{"formula": "gallium monoselenide (GaSe)", "case": "nanosheet, under an in-plane biaxial strain of -1.2%", "xc": "DFT (PBEsol)", "remark": "without LO-TO splitting", "highest optical phonon frequency at Γ [1/cm]": 310}
{"formula": "CoMnTi2", "sg": "P4/mmm", "xc": "DFT (LDA)", "magnetization M [μ_B/atom]": 0.00}
{"formula": "epsilon-Ti2N", "sg": "P42/mnm", "case": "+3% uniaxial strain along [100], other dimensions held", "xc": "DFT (PBE)", "calculated Eg [eV]": 0.00}
{"formula": "ordered Ba0.5Sr0.5TaO3", "sg": "Amm2", "case": "+2.4% axial strain in the [100] direction", "xc": "DFT (PBEsol)", "cell volume per atom [Å3/atom]": 13.3}
{"formula": "plumbous chloride (PbCl2)", "case": "nanosheet", "xc": "DFT (PBEsol)", "ionization energy [eV]": 7.21}
{"formula": "rock-salt niobium(III) nitride", "case": "keeping the ZrN lattice", "experimental value": "unstrained NbN (Fm-3m): bulk modulus 348 GPa", "xc": "DFT (PBE)", "bulk modulus [GPa]": 177}
{"formula": "barium ferroniobate (Ba2FeNbO6)", "sg": "P4/mmm", "case": "biaxial ε∥ = +0.8%, (001) plane", "xc": "DFT (PBEsol)", "cell volume per atom [Å3/atom]": 13.3}
{"formula": "Cd6S5Se", "sg": "P3m1", "xc": "PET-MAD-S 1.6 (machine-learned potential)", "shear modulus (VRH average) [GPa]": 15.27, "aggregate Young's modulus Y (VRH) [GPa]": 42.16, "C11 [GPa]": 81.54, "C12 [GPa]": 51.42, "C13 [GPa]": 44.56, "C33 [GPa]": 86.97}
{"formula": "WMoCuAl5", "sg": "P4/mmm", "case": "-1.6% biaxial strain in the (001) plane", "xc": "SevenNet-0 (machine-learned potential)", "cell volume per atom [Å3/atom]": 14.6}
{"formula": "TaGeSi", "sg": "I4mm", "case": "+2% axial strain in the [110] direction", "xc": "PET-OMat-S (machine-learned potential)", "cell volume per atom [Å3/atom]": 15.9}
{"formula": "CdHgS2", "sg": "P-6m2", "xc": "rev-vdW-DF2", "mass density [g cm⁻³]": 5.524, "average nearest-neighbor distance [Å]": 2.494, "unit-cell parameter a [Å]": 4.227, "unit cell dimension c [Å]": 14.65, "mean bond length between the Hg site and its 4 nearest neighbours [Å]": 2.641}
{"formula": "Fe2SrP2", "sg": "I4/mmm", "case": "pressurized to 2.5 GPa", "xc": "DFT (PBE)", "D(E) averaged from about 0.2 eV below to about 0.2 eV above EF [states/eV per atom]": 0.458}